Simulation summary

Crystal & Symmetry & Case & lab value & Method & Remark & Mean atomic volume [Å3/atom] \\
\hline
YAgS2 & P-421m & - & - & LDA & - & 20 \\
full-Heusler Co2MnGa & - & - & - & HSE06 & doubtful & 14 \\
Y2Sc2Si2N & I4/mmm & - & - & HSE06 & - & 20 \\
HfTi2SiC4 & P3m1 & -0.8% biaxial strain in the (0001) plane & - & r²SCAN+D3(BJ)-ATM & - & 13 \\
PbZn4SSe4 & R3m & - & - & HSE06 & - & 25 \\
pyrite PdSe2 & - & under biaxial strain of +1.5% in the (001) plane & unstrained PdSe2 (Pbca): volume = 21.20 Å³/atom (diffraction) & OFR2 & - & 20 \\
CaIn2Te4 & I4/m & - & - & mBEEF & - & 40 \\
HfZrCSb & P-6m2 & - & - & r2SCAN & - & 18 \\
C54 TiGe2 & Fddd & -0.5% biaxial strain in the (001) plane & unstrained TiGe2 (Fddd): volume = 15.97 Å³/atom (diffraction) & r2SCAN & - & 16 \\
PdCo8 & I4/mmm & - & - & SevenNet-0 (machine-learned potential) & - & 11 \\
NbAu2 & P6/mmm & - & volume = 16.89 Å³/atom (diffraction) & r²SCAN+rVV10 & - & 17 \\
NbIrCuPt & Pmmm & - & - & HSE03 & - & 15 \\